Calculated properties

Q: What does PBEsol give for Mg<sub>2</sub>Pb<sub>3</sub>S<sub>5</sub> (R-3m) (+2% uniaxial strain parallel to [1-100])?
A: The mean atomic volume is 23 Å^3/atom.

Task: estimate the HSE06 result for MgCu<sub>4</sub>P<sub>2</sub> (P4<sub>2</sub>/mnm).
Answer: mean atomic volume 14 Å^3/atom

Q: What does r2SCAN+SOC give for MgCd3S2Se2 (R3m) (-2% biaxial strain in the (0001) plane)?
A: The mean atomic volume is 20 Å^3/atom.

Task: estimate the LDA result for MgSe2 (R-3m) (+1.2% biaxial strain in the (0001) plane).
Answer: mean atomic volume 25 Å^3/atom

Task: estimate the HSE06+D3(BJ) result for Sc<sub>4</sub>Se<sub>3</sub>SCl<sub>4</sub> (Fmm2) (biaxial ε<sub>∥</sub> = +1%, (001) plane).
Answer: mean atomic volume 24 Å^3/atom

Q: What does PET-MAD-S 1.6 (machine-learned potential) give for Be2Zn4S2Te3Se (C2)?
A: The mean atomic volume is 22 Å^3/atom.

Task: estimate the HSE12 result for Pt<sub>4</sub>NiPd<sub>3</sub>Si<sub>4</sub> (I-42m).
Answer: mean atomic volume 14 Å^3/atom

Q: What does MACE-MPA-0 (machine-learned potential) give for ZnRh<sub>2</sub>Ga (Fm-3m)?
A: The mean atomic volume is 14 Å^3/atom.

Task: estimate the r2SCAN result for TiRuRhAl (P4mm).
Answer: mean atomic volume 14 Å^3/atom

Task: estimate the PBEsol result for Y<sub>3</sub>SeP<sub>2</sub> (Immm).
Answer: mean atomic volume 22 Å^3/atom

Task: estimate the r2SCAN-L result for LaAg2GeSi (I4mm) (+2.4% biaxial strain in the (001) plane).
Answer: mean atomic volume 21 Å^3/atom

Task: estimate the PET-OMat-S (machine-learned potential) result for CuCoS2 (P21/m).
Answer: mean atomic volume 16 Å^3/atom

Task: estimate the HSE06 result for Ti<sub>4</sub>V<sub>2</sub>C<sub>3</sub> (P31m).
Answer: mean atomic volume 12 Å^3/atom

Measurements on ZnSnF6 (R-3) find a volume of 13.55 Å³/atom (diffraction).
Task: estimate the r2SCAN+rVV10 result for ZnSnF<sub>6</sub> (R-3).
Answer: mean atomic volume 13 Å^3/atom

Q: What does PET-OMat-S (machine-learned potential) give for MgSc2In (P4/mmm)?
A: The mean atomic volume is 23 Å^3/atom.

Task: estimate the rVV10 result for AsS<sub>2</sub> (C2).
Answer: mean atomic volume 24 Å^3/atom